Calculations on rhombohedral Sn<sub>2</sub>Fe<sub>3</sub> (#166) ((0001)-plane biaxial strain: +3%) with mBEEF yield a density of states within about 0.2 eV of the Fermi level of 0.425 states/eV per atom, a spin polarisation near the Fermi level of -4.71 % and a largest spin moment on one atom of 2.479 μB. Experimentally, unstrained Sn2Fe3 (R-3m) has an ordered moment of 2.1 μB (single crystal, for Fe, 5 K, saturation magnetization per Fe). With MACE-MPA-0 (machine-learned potential), we obtain for LaPtAlGe (Cmcm) (-1% uniaxial strain along [010]) an energy relative to the unstrained cell of 0.590 meV/atom and a uniaxial stress, positive in tension of -0.890 GPa. With GW (G₀W₀@PBEsol), we obtain for orthorhombic Ge<sub>2</sub>SnSiO<sub>8</sub> (#47) (under uniaxial strain of -2% in the [001] direction) a calculated smallest direct gap of 3.963 eV. Calculations on delafossite CuYO<sub>2</sub> (#166) with hybrid DFT (HSE06) yield a calculated smallest direct gap of 4.071 eV and a hole mass (harmonic mean over directions) of 2.632 m_e. Calculations on rhombohedral AgCa<sub>2</sub>LiCl<sub>6</sub> (#146) with N12 (remark: doubtful) yield a hole mass (harmonic mean over directions) of 3.575 m_e. Calculations on triclinic Cu<sub>4</sub>NiCo<sub>2</sub> (#1) with MACE-MPA-0 (machine-learned potential) yield a lowest optical phonon at the zone centre (negative if imaginary) of 134.1 cm⁻¹. Calculations on tetragonal CoLaSb (#109) with DFT (LDA) yield a volume of 22 Å³ per atom. With rev-vdW-DF2, we obtain for monoclinic CrPTe<sub>3</sub> (#12) ((001)-plane biaxial strain: -1%) a volume of 27 Å³ per atom. With DFT (r2SCAN), we obtain for tetragonal GaLu<sub>4</sub>Mg<sub>3</sub> (#123) (with the lattice vectors of Mg<sub>3</sub>Y<sub>4</sub>Ga) a mean distance to the nearest neighbour of 3.218 Å and a mean distance from the Lu site to its 14 nearest neighbours of 3.460 Å. Calculations on BeHg4Se5 (I-4) (-0.8% biaxial strain in the (100) plane) with DFT (PBEsol) yield a calculated band gap of 0.0 eV. Calculations on Al2GeO (I-42d) with DFT (PBEsol) yield a formation energy of -1.0 eV per atom. With hybrid DFT (HSE06), we obtain for tetragonal MnLaSiN (#129) (alternating spin-up and spin-down (001) planes) (remark: doubtful: it includes the strain energy of another functional's geometry) an energy relative to the ferromagnetic start of 2.86 meV per Mn atom. Calculations on Hf4Ta4MnRu7 (P-43m) with AM05 (remark: doubtful: it includes the strain energy of another functional's geometry) yield a formation energy of -0.5 eV per atom. Calculations on V3Pd2Pt (P4/mmm) (+2.4% uniaxial strain along [110], other dimensions held) with DFT (PBEsol) yield a density of states within about 0.2 eV of the Fermi level of 0.901 states/eV per atom, an energy relative to the unstrained cell of 8.036 meV/atom and a uniaxial stress, positive in tension of 7.523 GPa. With hybrid DFT (HSE06), we obtain for NbGa12 (Im-3) a density of states within about 0.4 eV of the Fermi level of 0.357 states/eV per atom. Calculations on K7In5Sb4O16 (P2) with DFT (PBEsol) yield a density of 4.771 g/cm³, a mean distance to the nearest neighbour of 2.169 Å, a lattice constant a of 7.697 Å, a lattice constant b of 7.941 Å, a lattice constant c of 9.061 Å and a β of the conventional cell of 91.67 °. Calculations on cubic MnRb<sub>3</sub>H<sub>6</sub> (#225) with PET-OMat-S (machine-learned potential) yield a formation energy of -0.1 eV per atom. With HSE06+D3(BJ), we obtain for monoclinic Nb<sub>3</sub>TiSSe<sub>7</sub> (#6) (remark: doubtful: a missing or small moment may come from starting with too little spin, or none) a magnetic moment of 0.1 μB per atom. Calculations on hexagonal CdSe (#194) (C2/m starting geometry) with MACE-MPA-0 (machine-learned potential) (remark: doubtful: it includes the strain energy of another functional's geometry) yield an energy relative to the NiAs type structure of -71.56 meV/atom. Calculations on rhombohedral TaLu<sub>6</sub>O<sub>12</sub> (#148) ((0001) biaxial strain, ε<sub>∥</sub> = -3%, ε<sub>⊥</sub> = 0) with DFT (r2SCAN) yield a density of states within about 0.4 eV of the Fermi level of 0.414 states/eV per atom, an energy relative to the unstrained cell of 35.02 meV/atom and a mean in-plane stress, positive in tension of -14.92 GPa. With EAM (force field), we obtain for tetragonal Pt<sub>3</sub>Co<sub>3</sub>MoTi (#115) ((001)-plane biaxial strain: -1.5%) a volume of 14 Å³ per atom. Calculations on trigonal Sn<sub>2</sub>Zn<sub>2</sub>SrBa (#164) with rMS-RPBEl yield a density of states within about 0.2 eV of the Fermi level of 0.260 states/eV per atom. Calculations on orthorhombic AlV<sub>2</sub> (#63) with RPA@r²SCAN (remark: doubtful: it includes the strain energy of another functional's geometry) yield a formation energy of -0.2 eV per atom. Calculations on anti-CdCl2-type Y<sub>2</sub>C with DFT (PBEsol) yield a density of states within about 0.2 eV of the Fermi level of 0.931 states/eV per atom and a mean Fermi velocity of 2.296 10⁵ m/s. With DFT (PBEsol), we obtain for rhombohedral Ac<sub>2</sub>SH<sub>4</sub> (#166) (remark: without LO-TO splitting) a highest zone-center phonon of 1115 cm⁻¹. With DFT (r2SCAN), we obtain for tetragonal AlPt<sub>12</sub>Fe<sub>3</sub> (#123) a magnetic moment of 0.3 μB per atom. With HISS, we obtain for Sn4CGe3 (P3m1) (+1.8% shear strain between [0001] and [1-100]) (remark: doubtful) a density of states within about 0.2 eV of the Fermi level of 0.077 states/eV per atom. Calculations on SrFeBi2O6 (R3) (+3% uniaxial strain along [0001], other dimensions held) with B1WC yield a magnetic moment of 0.4 μB per atom. Calculations on hexagonal Zr<sub>2</sub>Si (#189) with RPA@r²SCAN yield an energy relative to the P4/nmm structure of -73.77 meV/atom. With DFT (PBEsol), we obtain for GaAl3PAs3 (P3m1) a calculated band gap of 1.2 eV. Calculations on trigonal AlIn<sub>3</sub>P<sub>2</sub>Sb<sub>2</sub> (#156) with PET-OMAD-S (machine-learned potential) yield a lowest optical phonon at the zone centre (negative if imaginary) of 24.32 cm⁻¹. Calculations on ZrNbTiS3Se3 (R3, no. 146) with HSE06+D3(BJ) yield a density of states within about 0.2 eV of the Fermi level of 0.330 states/eV per atom.